Simulation summary

[PET-OMat-S (machine-learned potential)] Cd2LaNi (Cmcm): VRH shear modulus G = 24.61 GPa, VRH Young's modulus = 65.68 GPa, Poisson's ratio (Hill) = 0.335, longitudinal wave speed c_L in a polycrystal = 3.534 km s⁻¹, transverse elastic wave velocity in the polycrystal = 1.761 km s⁻¹, Debye temperature Θ_D from the average sound velocity = 209.6 K
[r²SCAN] TiSiP (P4/nmm), +1% uniaxial strain along [110]: lattice parameter along the a axis = 3.402 Å, lattice parameter c = 7.698 Å, crystal density = 3.985 g cm⁻³, mean nearest-neighbour distance = 2.499 Å, shortest Si nearest-neighbour distance = 2.393 Å, longest Si–neighbour distance in the first coordination sphere = 2.693 Å
[GGA-PBEsol] Nb₂Ti₄Co₃ (P3̄m1): near-Fermi-level density of states (DOS, window half-width ≈ 0.2 eV) = 1.140 states/eV per atom, spin polarisation in the vicinity of the Fermi level = -6.13 %, largest on-site spin moment = 0.674 μ_B
[HSE] C16 Al₂Cu, biaxial ε_∥ = +1.2%, (100) plane: near-Fermi-level density of states (DOS, window half-width ≈ 0.2 eV) = 0.292 states/eV per atom, E(ε) − E(0) = 2.841 meV/atom, mean in-plane stress σ_∥ (positive = tensile) = 2.326 GPa
[GGA-PBEsol] D019 Fe₃Ga (P6₃/mmc), parallel spins: near-Fermi-level density of states (DOS, window half-width ≈ 0.2 eV) = 0.751 states/eV per atom, spin polarisation in the vicinity of the Fermi level = 10.89 %, largest on-site spin moment = 2.150 μ_B [measured: Fe3Ga (Fm-3m): ordered moment = 2.18 μB (for Fe, 298 K, site D)]
[PET-OMat-S (machine-learned potential)] W₆Ni₇ (R3̄m): E_f = -0.01 eV atom⁻¹
[GGA-PBEsol] CuNbS3 (R-3): average volume per atom = 17.2 A^3/atom
[HISS] Zr8Ir5RhNi2 (Cm): near-Fermi-level density of states (DOS, window half-width ≈ 0.4 eV) = 0.531 states/eV per atom
[rVV10] TaMoRu₃Co₃ (P4̄m2): near-Fermi-level density of states (DOS, window half-width ≈ 0.2 eV) = 0.932 states/eV per atom
[SevenNet-l3i5 (machine-learned potential)] copper(II) hexafluorozirconate (P3̄1c) (remark: without LO-TO splitting): highest-frequency Γ mode without LO–TO splitting = 591 cm-1
[LAK] K2Au2ZrTe4 (C222): average volume per atom = 34.5 A^3/atom
[GGA-PBEsol] ZrWTi₂Si₄ (Pmmm): near-Fermi-level density of states (DOS, window half-width ≈ 0.2 eV) = 0.620 states/eV per atom
[PET-MAD-S 1.6+D3(BJ) (machine-learned potential)] KCdInCl₆ (P312): E_f = -1.66 eV atom⁻¹
[HSE06+D3(BJ)] C₃₄H₂₈N₄ (C2/m): average volume per atom = 9.8 A^3/atom [measured: volume = 10.25 Å³/atom (296 K, diffraction)]
[optPBE-vdW] Ta₄Ge₃P (R3̄m): average volume per atom = 17.9 A^3/atom
[r²SCAN+rVV10] K₂PdHg₂Cl₈ (C2/m): computed energy gap = 1.87 eV
[GGA-PBEsol] Sr₂HfTiSe₆ (P4mm), pressure: 1.5 GPa: near-Fermi-level density of states (DOS, window half-width ≈ 0.2 eV) = 0.174 states/eV per atom
[GGA-PBEsol] Cu2TiSeTe2 (Cmc21): E_f = -0.39 eV atom⁻¹
[rSCAN] antiperovskite Ba3SnO (Pm-3m), +3.6% biaxial strain in the (110) plane, other dimensions held: E(ε) − E(0) = 22.55 meV/atom, mean in-plane stress σ_∥ (positive = tensile) = 2.973 GPa
[PBEsol+DMFT] HMnOI (Pmc2₁), biaxial ε_∥ = -1%, (010) plane: maximum long-time d-shell magnetic moment in the paramagnetic phase = 4.881 μ_B, max. d-shell μ_inst = 4.893 μ_B
[PET-OMat-S (machine-learned potential)] Pt₂Pd₃Si₄ (P3m1): E_f = -0.40 eV atom⁻¹
[r²SCAN] NiAgPd3Al (P-6m2) (remark: doubtful): near-Fermi-level density of states (DOS, window half-width ≈ 0.2 eV) = 0.417 states/eV per atom
[MS-B86bl] Ti₄O₅ (I4/m), biaxial ε_∥ = +1%, (100) plane: average volume per atom = 10.3 A^3/atom
[MVS] Cr₂Fe (Cmcm): near-Fermi-level density of states (DOS, window half-width ≈ 0.2 eV) = 0.861 states/eV per atom, spin polarisation in the vicinity of the Fermi level = 39.13 %, largest on-site spin moment = 2.529 μ_B
[optB86b-vdW] Sc₅RhAu₄ (P4/mmm): computed energy gap = 0.00 eV
[rigid-ion Morse (force field)] α-PbO2-type SnO2 (Pbcn), +1.2% uniaxial strain along [001]: average volume per atom = 11.9 A^3/atom [measured: unstrained SnO2 (P42/mnm): volume = 11.92 Å³/atom (diffraction)]
[r²SCAN+D3(BJ)] MgAu2F12 (P-4m2), at 0.5 GPa: average volume per atom = 14.7 A^3/atom
[optB88-vdW] CaZn₂O₃ (Immm), pressure: 15 GPa: average volume per atom = 10.7 A^3/atom
[vdW-DF-cx] HfFePd₆ (P4/mmm), biaxial ε_∥ = -2.4%, (001) plane: near-Fermi-level density of states (DOS, window half-width ≈ 0.2 eV) = 0.437 states/eV per atom, spin polarisation in the vicinity of the Fermi level = -18.97 %, largest on-site spin moment = 3.285 μ_B
[r²SCAN+D3(BJ)] NbSn₂S₆ (C2/m): bulk modulus B_0 = 37 GPa
[r²SCAN+D3(BJ)] C₄HN₅ (P2₁/c): average volume per atom = 12.2 A^3/atom [measured: volume = 12.72 Å³/atom (200 K, diffraction)]
[HSE12s] TiNb₂CrN₄ (R3m): computed energy gap = 0.00 eV